formula, space group, system, method, cell volume per atom [Å³/atom], experiment
NbPd₃Te, Pmmn, -, r2SCAN, 19.4, -
K₂Tl₂V₂O₇, P3̄m1, -, r2SCAN, 17.7, -
Pa₃ZrN₄, Cmmm, -, r2SCAN, 14.3, -
MgZnWO₅, C2/m, -, r2SCAN, 14.1, -
SrGa₄O₇, P6₃/m, -, r2SCAN, 12.4, SrGa4O7 (C2/c): volume 14.11 Å³/atom (diffraction)
Mg₃Sc₄O₆N₂, I4/mmm, -, r2SCAN, 10.9, -
AlWO₄, C2/m, -, r²SCAN+rVV10, 9.8, volume 9.78 Å³/atom (diffraction)
BaSr(O₂)₂, C2/m, -, r2SCAN, 15.7, -
Nb₂O₅ (diniobium pentoxide), Pba2, -, r2SCAN, 12.4, Nb2O5 (C2/c): volume 11.91 Å³/atom (diffraction)
Li2MgGeSe4, I-4, -, r2SCAN, 24.4, -
cubic perovskite strontium zirconium trioxide, -, -, r2SCAN, 14.3, SrZrO3 (Pnma): volume 13.79 Å³/atom (diffraction)
Ba₈Bi₅Mg₃O₂₄, Pm3̄m, -, r2SCAN, 14.8, -
Sr₄Ti₃GeO₁₂, P4/mmm, -, r2SCAN, 11.7, -
Y2MgCu2, P4/mbm, -, r2SCAN, 21.6, volume 21.76 Å³/atom (diffraction)
Sc₃SiB₆, Imma, -, r2SCAN, 10.9, -
ThHf₂S₆, P3̄1m, -, r²SCAN+D4, 25.3, -
Mo₂Au₂CO₂, R3̄m, -, r2SCAN, 13.2, -
Ni₂Cu₄₉Ge₆, R3̄, -, r2SCAN, 11.7, -
Zn₂Mo₃O₈, P6₃mc, treated as non-magnetic, HSE06, 10.9, "Zn2Mo3O8 (P63mc): volume 11.03 Å³/atom (293 K, diffraction)"
TlAuS2, Imma, -, HSE06, 23.4, -
CaLaIrSn, Pnma, -, r2SCAN, 28.3, -
W₃SeF₁₆, P1̄, -, r²SCAN+rVV10, 14.9, -
Cs₂CaMgF₆, Pm3̄m, -, r²SCAN+rVV10, 16.2, -
TaNbC₂, P6₃/mmc, treated as non-magnetic, r2SCAN, 11.1, -